D0a NbNi3, ε_[100] = -1%, uniaxial | r2SCAN | longest Ni–X distance (X = first-shell neighbor) 2.703 Å | average strain perpendicular to the loading direction 0.290 %
CoMoIrRh (#47) | HSE06 | polycrystalline transverse sound velocity 3.445 km s⁻¹ | elastic Debye temperature θD 484.5 K
Cu2FeSiS4 (Pmn21), spins parallel | PBEsol | magnetic moment 0.50 μB/atom
RbK4CuBi2 (R-3m) | PBEsol+D3 | atomic volume 35.8 Å3/atom
MnCu3Al2 (#123) | PBEsol (remark: not the ground state; doubtful) | magnetocrystalline anisotropy per atom (positive favours an easy axis over an easy plane) -0.002 meV per atom | magnetocrystalline anisotropy energy density (positive for an easy axis) -0.026 MJ/m³
Mg3NbAu4 (P4/mmm), +2% biaxial strain in the (001) plane | PBEsol+DMFT | maximum PM-phase persistent d-shell moment 0.260 Bohr magnetons | largest instantaneous d-shell magnetic moment 1.822 Bohr magnetons | quasi-particle mass in units of the bare band mass 1.101
HfSn2Te6 (#12), ε_[001] = -1%, uniaxial | r²SCAN+D3(BJ) | calculated band gap 0.00 eV
CuIrBr6 (#12) | rev-vdW-DF2 | average distance from the Br site to the atoms in its nearest-neighbour shell 2.466 Å
CaHF (#129) | r2SCAN | atomic volume 13.4 Å3/atom
Sr3Al3Si2SbO14 (#150), (0001) in-plane biaxial strain of +1.5% | RS-DDH | calculated min. direct gap 7.401 eV
C14H18Br2N2Pd (#2) | optB88-vdW (remark: doubtful) | conduction-band effective mass 5.60 m0
InSb (#63), (010) in-plane biaxial strain of +0.5% | HSE06 | D(E) averaged from about 0.4 eV below to about 0.4 eV above EF 0.327 states/eV per atom
YCo2B2 (I4/mmm) | PET-OMat-S (machine-learned potential) | atomic volume 11.9 Å3/atom; vs measured: volume = 11.84 Å³/atom (diffraction)
Nb2Os3Co (R-3m) | MACE-MPA-0 (machine-learned potential) (remark: without LO-TO splitting) | maximum zone-center phonon frequency (no LO-TO splitting) 255 cm-1
NaLi2AgI4 (#82) | HSEsol | calculated band gap 4.11 eV
TiCd3 (#59) | WC | D(E) averaged from about 0.2 eV below to about 0.2 eV above EF 0.940 states/eV per atom
Ag3HfF7 (#160) | r²SCANh | strong-absorption onset (α = 10 μm⁻¹) 4.045 eV | R(589 nm) 6.864 % | refractive index n (λ = 589 nm) 1.710 | extinction coefficient κ (λ = 589 nm) 0.000 | refractive index n (λ = 193 nm) 1.855 | extinction coefficient κ (λ = 193 nm) 0.181
HfZrV6Ge4 (#38), (001) in-plane biaxial strain of -1.2% | r2SCAN | calculated band gap 0.00 eV
Y2Ga4ScAlN8 (#38), ε_[001] = -1%, uniaxial | DD-r²SCANH | calculated band gap 2.94 eV
CO2 (Pbcn), -2.25% biaxial strain in the (100) plane | r2SCAN | calculated min. direct gap 7.257 eV
InSiP (#160) | r2SCAN | mh* (harmonic average over directions) 0.238 m0 | GH 42.46 GPa | polycrystalline Young's modulus (Hill) 107.0 GPa | second-order elastic constant C11 132.2 GPa | second-order elastic constant C12 46.57 GPa
VS2 (P-3m1), on the lattice of SeS2 | r²SCAN+rVV10 | D(E) averaged from about 0.2 eV below to about 0.2 eV above EF 0.702 states/eV per atom | average vF 1.389 10⁵ m/s | spin polarisation of the electronic states near the Fermi level 92.63 % | highest spin magnetic moment among all atomic sites 1.342 Bohr magnetons
CsNpAgS3 (#63) | PBEsol | D(E) averaged from about 0.4 eV below to about 0.4 eV above EF 0.993 states/eV per atom | spin polarisation of the electronic states near the Fermi level 100 % | highest spin magnetic moment among all atomic sites 2.975 Bohr magnetons
K3CrO8 (I-42m) | PBEsol+SOC | calculated band gap 1.57 eV
ScIrCoGe (#216) | optB88-vdW | D(E) averaged from about 0.2 eV below to about 0.2 eV above EF 0.331 states/eV per atom | average vF 4.394 10⁵ m/s | spin polarisation of the electronic states near the Fermi level 88.21 % | highest spin magnetic moment among all atomic sites 0.954 Bohr magnetons
spinel Mg2GeO4 | PBEsol | conduction-band effective mass 0.32 m0
MoRu3Ni2 (#38), under uniaxial strain of +2% in the [100] direction, other dimensions fixed | HSE06 | calculated band gap 0.00 eV
VMo2PtTe8 (#10) | r²SCAN+rVV10 | D(E) averaged from about 0.4 eV below to about 0.4 eV above EF 0.501 states/eV per atom | spin polarisation of the electronic states near the Fermi level 16.25 % | highest spin magnetic moment among all atomic sites 1.875 Bohr magnetons
YSc2Se3 (#164) | PBEsol | calculated band gap 0.00 eV
cubic CaTiO3 | PBEsol | median photon energy hν for optical transitions 5.667 eV
TiPdSi2 (#47) | r2SCAN | atomic volume 14.1 Å3/atom
Mg2Sc2Co (#139), P = 8 GPa | PBEsol (remark: doubtful: the k-mesh, or the interpolation on it, may be too coarse) | D(E) averaged from about 0.2 eV below to about 0.2 eV above EF 0.542 states/eV per atom | highest spin magnetic moment among all atomic sites 0.574 Bohr magnetons